When monoclinic TaTl2KO4 (#8) is calculated with SevenNet-0 (machine-learned potential), the volume is 22.2 Å³/atom.
When tetragonal SnCu2MgSe4 (#82) is calculated with PBEsol+D3, the volume is 22.9 Å³/atom.
We ran r2SCAN+D3(BJ)-ATM on orthorhombic Zr3Sb2O3 (#63) and found that its volume is 21.3 Å³/atom.
When trigonal Sb2Al2N3P (#156) is calculated with rMS-RPBEl, the volume is 15.6 Å³/atom.
When rhombohedral ordered Cd0.4Zn0.6S0.2Se0.8 (#160) is calculated with PET-OMat-S+D3(BJ) (machine-learned potential), the volume is 24.3 Å³/atom.
We ran WC on cubic InTaF6 (#225) and found that its volume is 24.8 Å³/atom.
When LaPt4Pd (F-43m) is calculated with hybrid DFT (HSE06), the volume is 18.1 Å³/atom.
When rhombohedral Ni4Pd3Cu (#166) is calculated with EAM (force field), the volume is 12.8 Å³/atom.
When orthorhombic Na2H2I3Br (#42) is calculated with DFT (PBEsol), the volume is 27.3 Å³/atom.
When trigonal Sn2Zr4CN (#164) is calculated with DFT-LDA, the volume is 16.8 Å³/atom.
We ran r2SCAN+rVV10+SOC on hexagonal SnZnSr (#194) and found that its volume is 27.7 Å³/atom.
We ran DFT (r2SCAN) on sinoite (disilicon dinitride oxide) (+0.8% biaxial strain in the (100) plane) and found that its volume is 12.0 Å³/atom. When unstrained Si2N2O (Cmc21) is measured, the volume is 11.70 Å³/atom (diffraction).
When CdSc3Ag2 (P4/mmm) is calculated with PET-MAD-S 1.6 (machine-learned potential), the volume is 20.6 Å³/atom.
We ran r2SCAN+D3(BJ) on RuSe2 (C2/m) and found that its volume is 20.2 Å³/atom. Experiment gives RuSe2 (Pa-3) a volume of 17.41 Å³/atom (diffraction).
We ran OFR2 on trigonal Al8Sc3Ba (#156) and found that its volume is 19.5 Å³/atom.
When rhombohedral YLi2O6I (#148) is calculated with DFT (r2SCAN), the volume is 11.6 Å³/atom.
We ran optB88-vdW on cubic LiK2Sb (#216) and found that its volume is 30.0 Å³/atom.
When monoclinic ordered In0.6Ga0.2Al0.2P (#8) is calculated with DFT (PBEsol), the volume is 23.2 Å³/atom.
When rhombohedral SnZrHfS6 (#146) (at 0.5 GPa) is calculated with r2SCAN+D3(BJ), the volume is 22.5 Å³/atom.
When tetragonal Ga6ZnCa (#123) is calculated with DFT (r2SCAN), the volume is 18.6 Å³/atom.
We ran hybrid DFT (HSE06) on rhombohedral Ru2W3Ta2 (#166) and found that its volume is 15.7 Å³/atom.
When KNa2ZnH5 (Immm) (-0.5% biaxial strain in the (001) plane) is calculated with r2SCAN+D3(BJ)-ATM, the volume is 12.5 Å³/atom.
We ran DFT (r2SCAN) on hexagonal AgKF2 (#194) (-1.5% biaxial strain in the (11-20) plane) and found that its volume is 16.2 Å³/atom.
When hexagonal Pd5Ru (#189) is calculated with DFT (PBEsol), the volume is 14.4 Å³/atom.
When tetragonal Ta2HfN (#129) (at 6 GPa) is calculated with r2SCAN+D3(BJ), the volume is 14.6 Å³/atom.
We ran PBEsol+D3(BJ) on cubic AlAgRb2Br6 (#225) and found that its volume is 28.8 Å³/atom.
We ran AM05 on trigonal Al2TaTi5C4 (#164) and found that its volume is 12.6 Å³/atom.
When monoclinic Ta6O (#12) (at 20 GPa) is calculated with r2SCAN+SOC, the volume is 15.1 Å³/atom.
We ran PET-MAD-S 1.6 (machine-learned potential) on monoclinic PdSc5 (#12) and found that its volume is 22.6 Å³/atom.
When ScNi4Cu (F-43m) (at 4 GPa) is calculated with mBEEF, the volume is 12.0 Å³/atom.
When wurtzite cadmium(II) sulfide (-0.5% uniaxial strain along [1-100]) is calculated with DFT (r2SCAN), the volume is 25.4 Å³/atom. In experiments on unstrained CdS (P63mc), the volume is 25.12 Å³/atom (diffraction).
When tetragonal ordered Mg0.25Zn0.75O (#115) is calculated with revTPSS, the volume is 12.0 Å³/atom.